DFT results

## tetragonal Mo2W5Nb (P4/mmm)
PBEsol results
theoretical band gap: 0.0 eV

## cubic InAu6Sr2 (Fm-3m), external pressure of 0.5 GPa
r²SCAN-L results
theoretical band gap: 0.0 eV

## hexagonal MoP (P63/mmc)
PBEsol+DMFT results
theoretical band gap: 0.0 eV
lab value: MoP (P-6m2): band gap = 0 eV (a metal, no gap)

## trigonal Zn3Hg2MgTe6 (P3m1), (10-10) plane strained biaxially by -1.2%
HSE06 results
theoretical band gap: 1.1 eV

## trigonal Zr3Si5C8 (P3m1)
r²SCAN results
theoretical band gap: 0.4 eV

## tetragonal AgPbTeF (P4/nmm)
WC results
theoretical band gap: 0.8 eV

## TaMnNiRh (I-4m2), -0.75% uniaxial strain along [001]
HSE06 results
remark: doubtful: it relaxed to a cell whose proportions differ from the given one's by over 8%
theoretical band gap: 0.0 eV

## L12 TiPt3 (Pm-3m), -2% uniaxial strain along [110]
HSE06 results
theoretical band gap: 0.0 eV